Calculated properties

rock-salt SrO (space group Fm-3m); GGA-PBEsol; volume: 16.8 Å³/atom; vs measured: volume 17.18 Å³/atom (diffraction)
β-KrF2 (space group P42/mnm); r²SCAN+rVV10; volume: 19.2 Å³/atom
AlHfNi (space group Pnma, No. 62); r²SCAN; volume: 15.5 Å³/atom
Th3Zr3CN5 (space group Cm); r²SCAN; volume: 14.6 Å³/atom